DFT results

Crystal & Symmetry & Case & Method & Remark & Result & experiment \\
\hline
triclinic ordered Ta$_{0.75}$Nb$_{0.25}$Ir$_{2}$ & P1, No. 1 & - & PET-OMat-S (machine-learned potential) & - & transverse speed of sound in a polycrystal 2.708 km/s; elastic Debye temperature 359.6 K & - \\
cubic MgPd$_{2}$Sb & Fm-3m, No. 225 & - & r²SCAN & - & density of states within about 0.2 eV of the Fermi level 0.299 states/eV per atom; mean Fermi velocity 8.610 10⁵ m/s & - \\
monoclinic Ag$_{3}$O$_{4}$ & P2$_{1}$/c, No. 14 & - & r²SCAN & - & lattice constant a 3.600 Å; lattice constant b 9.238 Å; lattice constant c 5.676 Å; density 7.041 g/cm³; mean distance to the nearest neighbour 2.036 Å; β of the conventional cell 104.4 ° & a = 3.579, b = 9.208, c = 5.677 Å (X-ray diffraction, on the paper's own axes) \\
γ-TeO$_{2}$ & - & - & HSE06 & - & lattice constant a 4.489 Å; lattice constant b 4.938 Å; lattice constant c 8.905 Å & a = 4.343 Å (single crystal, 296 K, single-crystal X-ray diffraction, on the paper's own axes) \\
MgNi2In & P4/mmm & neutral Mg-on-Ni antisite, 32-atom cell & PBEsol & - & density of states within about 0.4 eV of the Fermi level 0.514 states/eV per atom & - \\
tetragonal LiAgHgBr$_{4}$ & I-4, No. 82 & - & PBEsol0 & - & elastic constant C44 7.11 GPa; highest zone-centre vibration of the computed cell 320.1 cm⁻¹; energy of mixing from Li2HgBr4 and Ag2HgBr4 in the I-4 structure -0.013 meV/atom; Poisson's ratio (Hill average) 0.333; longitudinal speed of sound in a polycrystal 1.944 km/s; transverse speed of sound in a polycrystal 0.973 km/s & - \\
C54 RuAl$_{2}$ & - & (001)-oriented surface, 8.8 Å film & HSE12s & doubtful & work function 4.43 eV & - \\
tetragonal Ti$_{2}$NbAl$_{5}$ & I4/mmm, No. 139 & (100)-oriented surface, 5.9 Å film & HISS & doubtful: it includes the strain energy of another functional's geometry & surface energy 1.99 J/m² & - \\
hexagonal BaPdAs & P-6m2, No. 187 & (11-20)-oriented surface, 6.5 Å film & TM & - & density of states within about 0.2 eV of the Fermi level 1.047 states/eV per atom & - \\
Rb3NiO2 & - & (100) film, about 9 Å thick & HSE06 & doubtful & calculated band gap 0.89 eV & - \\
hexagonal TaNi$_{3}$ & P6$_{3}$/mmc, No. 194 & (10-10)-oriented surface, 8.8 Å film & TASK & - & density of states within about 0.2 eV of the Fermi level 0.425 states/eV per atom & - \\
tetragonal MnAu$_{5}$Al & P4/mmm, No. 123 & substitutional zinc impurity at the manganese site, 1 in 4 & PBEsol+DMFT & - & largest lasting moment of a d shell in the paramagnet 3.958 μB; largest instantaneous moment of a d shell 4.025 μB & - \\
tetragonal CoCu$_{2}$ & I4/mmm, No. 139 & (001)-oriented surface, 11.0 Å film & PET-OMat-S (machine-learned potential) & - & surface energy 1.59 J/m² & - \\
monoclinic Ge$_{2}$ZrF$_{8}$ & C2/m, No. 12 & freestanding sheet, 2 layers & HISS & - & electron affinity 1.71 eV & - \\
orthorhombic Hg$_{2}$Zn$_{3}$Se$_{4}$Te & Imm2, No. 44 & (010)-oriented surface, 6.3 Å film & GAM & - & electron affinity 4.13 eV & - \\
orthorhombic AuGaSe$_{2}$ & Pna2$_{1}$, No. 33 & (100)-oriented surface, 10.1 Å film & PBEsol & - & calculated smallest direct gap 0.696 eV & - \\
GeZrSSe3 & P1 & - & r2SCAN+rVV10 & - & volume 24.9 Å³ per atom & - \\
delafossite AgInO$_{2}$ & R-3m, No. 166 & substitutional tellurium impurity at the silver site, 25% Te & r²SCAN & - & lattice constant a 3.272 Å; lattice constant c 19.40 Å; mean distance from the doped site to its 2 nearest neighbours 2.161 Å; change in volume per atom 1.620 % & - \\
high-pressure UO$_{3}$ & - & (100)-oriented surface, 10.4 Å film & r²SCAN & - & calculated smallest direct gap 2.002 eV & bulk UO3 (P21): band gap 2.17 eV (experimental value quoted from Idriss) \\
Cd2Zn3Te5 & R3m & neutral Zn-on-Te antisite (site 4 of 5), 40-atom cell, from the pure elements & HSE06 & doubtful: it includes the strain energy of another functional's geometry & formation energy 3.87 eV & - \\
orthorhombic La$_{5}$Ir$_{2}$Sb & Fmmm, No. 69 & neutral vacant lanthanum site (3-fold site), 32-atom cell & r2SCAN+D3(BJ)-ATM & - & density of states within about 0.4 eV of the Fermi level 0.861 states/eV per atom & - \\
tetragonal SrNi$_{4}$In$_{2}$ & I4/mcm, No. 140 & (101)-oriented surface, 11.0 Å film & PBEsol & - & surface energy 1.24 J/m² & - \\
tetragonal Nb$_{5}$WMn$_{4}$ & P4/mmm, No. 123 & - & r²SCAN & - & volume 14.8 Å³ per atom & - \\
tetragonal KAuC$_{2}$ & P4/mmm, No. 123 & - & r²SCAN & - & volume 23.5 Å³ per atom & - \\